Q: What does r2SCAN give for AgAu2In2 in No. 59?
A: The mean Bader charge (Ag) is 0.10 e, the mean Bader charge (Au) is -0.74 e and the mean Bader charge (In) is 0.69 e.

Task: estimate the r²SCAN+rVV10 result for AgCaLaTe3 in No. 11.
Answer: nearest neighbours (Ag–Te) 2.83 Å, nearest neighbours (Ca–Te) 3.12 Å and nearest neighbours (La–Te) 3.23 Å

Task: estimate the r2SCAN result for MoIr5 in P-62m.
Answer: absorption of a small sphere in water (400 to 700 nm) 7.5 μm²/μm³ and absorption of a small sphere in water (700 to 1350 nm) 2.2 μm²/μm³

Task: estimate the r2SCAN result for O12P3VZr in No. 161.
Answer: nearest neighbours (P–O) 1.50 Å, nearest neighbours (V–O) 1.81 Å and nearest neighbours (Zr–O) 2.05 Å

Task: estimate the r2SCAN result for BaNi2Ir in R-3m.
Answer: elastic constant (C11) 247 GPa, elastic constant (C12) 105 GPa, elastic constant (C13) 19.8 GPa, elastic constant (C33) 137 GPa, elastic constant (C44) 8.7 GPa and elastic constant (C14) 1.9 GPa

Q: What does r2SCAN give for AlCa3P3 in No. 62?
A: The elastic constant (C44) is 42.0 GPa, the elastic constant (C55) is 37.7 GPa and the elastic constant (C66) is 35.0 GPa.

As measured, Cl2Pb (Pnma) has a band gap of 4.88 eV (orthorhombic, 298 K) and a band gap of 4.86 eV (probably a direct gap, at an unstated temperature, from optical spectra, on microcrystals embedded in NaCl).
Task: estimate the r²SCAN+rVV10 result for cotunnite (Cl2Pb).
Answer: computed least direct gap 3.61 eV and computed band gap with spin-orbit coupling 2.80 eV

Q: What does r2SCAN give for MgCoCrS4 in Imma?
A: The formation energy is -1.0 eV/atom.

Task: estimate the r²SCAN shifted to the HSE06 gap result for MnNa2NpS4 in No. 10.
Answer: refractive index at long wavelengths 2.34, electronic permittivity 5.49, refractive index at 589 nm 2.60, birefringence at long wavelengths 0.263, birefringence at 589 nm 0.491 and onset of direct absorption at 1 per μm 2.20 eV

Task: estimate the r2SCAN result for FeSb2 in I4/mcm.
Answer: nearest neighbours (Fe–Fe) 2.79 Å and nearest neighbours (Fe–Sb) 2.87 Å

Q: What does r2SCAN give for Nb6SnV in No. 200?
A: The states at Fermi level with spin-orbit coupling is 0.69 per eV per atom.

Q: What does r²SCAN+rVV10 give for CaSb2Sr3 in No. 71?
A: The elastic constant (C11) is 56.7 GPa, the elastic constant (C12) is 14.5 GPa, the elastic constant (C13) is 14.4 GPa, the elastic constant (C22) is 59.9 GPa, the elastic constant (C23) is 18.2 GPa and the elastic constant (C33) is 85.7 GPa.

Q: What does HSE06 give for CsDyVBr6 in P312 (remark: 4f levels left out)?
A: The computed band gap is 4.1 eV.

Q: What does r²SCAN shifted to the HSE06 gap give for O12PbRb2U3 in No. 166?
A: The onset of direct absorption at 1 per μm is 3.49 eV, the computed onset above band gap is 0.38 eV, the onset of direct absorption at 10 per μm is 3.58 eV, the direct absorption at 589 nm is 0.00 per μm and the efficiency of an ideal solar cell 0.5 μm thick by direct absorption is 1.4 %.

Q: What does r2SCAN give for AsS4Y5 in No. 71 (remark: metallic, and in good metals electrons carry most of the heat)?
A: The bulk over shear modulus is 1.81, the longitudinal sound speed is 5.79 km/s, the transverse sound speed is 3.26 km/s, the mean sound speed is 3.63 km/s, the Debye temperature is 387 K and the minimum lattice thermal conductivity is 0.88 W/(m K).

Q: What does r²SCAN+rVV10 give for As3Ba8Br4Sb in No. 166?
A: The quadrupole coupling size (As) is 24.6 MHz and the highest NQR line (As) is 12.5 MHz.

Q: What does r2SCAN give for BaCs2F12Zn3 in No. 166?
A: The field gradient Vzz (Cs) is -3.97 ×10²¹ V/m², the field gradient's asymmetry (Cs) is 0.00, the quadrupole coupling size (Cs) is 0.329 MHz, the highest NQR line (Cs) is 0.071 MHz, the field gradient Vzz (Ba) is 8.00 ×10²¹ V/m² and the field gradient's asymmetry (Ba) is 0.00.

Task: estimate the r2SCAN result for MnNbTa2 in No. 123.
Answer: nearest neighbours (Ta–Mn) 2.68 Å and nearest neighbours (Ta–Nb) 2.84 Å

Q: What does r2SCAN give for C3La2N6 in No. 167?
A: The electron effective mass is 1.60 m_e.

Q: What does r²SCAN+U+rVV10 give for Cl12FeMg5 in No. 12?
A: The mean Bader basin volume (Mg) is 5.4 Å³, the mean Bader basin volume (Fe) is 10.8 Å³ and the mean Bader basin volume (Cl) is 29.8 Å³.

Task: estimate the r2SCAN result for HfNbCu2Sn4 in P4mm.
Answer: quadrupole coupling size (Nb) 41.8 MHz, highest NQR line (Nb) 6.96 MHz, field gradient Vzz (Cu) -0.37 ×10²¹ V/m², field gradient's asymmetry (Cu) 0.43, quadrupole coupling size (Cu) 1.99 MHz and highest NQR line (Cu) 1.02 MHz

Task: estimate the r2SCAN result for LaPdAgSi2 in I-4m2.
Answer: absorption of a small sphere in water (400 to 700 nm) 19 μm²/μm³ and absorption of a small sphere in water (700 to 1350 nm) 8.2 μm²/μm³

Task: estimate the r2SCAN result for AgLa2Pt2 in No. 127 (remark: metallic, and in good metals electrons carry most of the heat).
Answer: bulk over shear modulus 3.59, longitudinal sound speed 3.32 km/s, transverse sound speed 1.50 km/s, mean sound speed 1.69 km/s, Debye temperature 174 K and minimum lattice thermal conductivity 0.42 W/(m K)

Task: estimate the HSE06 result for Ca2IrO6Sc in No. 14.
Answer: computed least direct gap 1.02 eV

Task: estimate the r2SCAN result for Zr5AlSb2 in I4/mcm.
Answer: states at the Fermi level 0.53 per eV per atom

Q: What does r2SCAN give for CaAl2Si6O16·5H2O in No. 4?
A: The hole mass (at 16° from the normal to the bc plane) is 10 m_e, the hole mass (along b) is 23 m_e and the hole mass (at 16° from c) is 27 m_e.

Q: What does r²SCAN+rVV10 give for KAg2ScCl6 in R3?
A: The electron effective mass is 8.60 m_e.

Q: What does r²SCAN+rVV10 shifted to the HSE06 gap give for Pb2CdO2F2 in C2/m?
A: The refractive index at 589 nm (at 11° from c) is 2.06, the refractive index at 589 nm (along b) is 2.15 and the refractive index at 589 nm (at 17° from a) is 2.18.

Q: What does r2SCAN give for S2SiY3 in No. 164?
A: The resistivity times mean free path along worst axis is 24.6 ×10⁻¹⁶ Ω m².

Q: What does r2SCAN give for AuPtY2 in No. 225?
A: The reflectance (450 nm) is 29 %, the reflectance (550 nm) is 29 %, the reflectance (633 nm) is 50 % and the reflectance (650 nm) is 55 %.

Q: What does r²SCAN shifted to the HSE06 gap + SOC give for O2PaRbS in No. 99?
A: The refractive index at 589 nm (across c) is 2.11 and the refractive index at 589 nm (along c) is 2.46.

Q: What does r2SCAN give for low albite (AlNaO8Si3)?
A: The mean Bader basin volume (Na) is 9.3 Å³, the mean Bader basin volume (Al) is 3.5 Å³, the mean Bader basin volume (Si) is 2.7 Å³ and the mean Bader basin volume (O) is 18.1 Å³.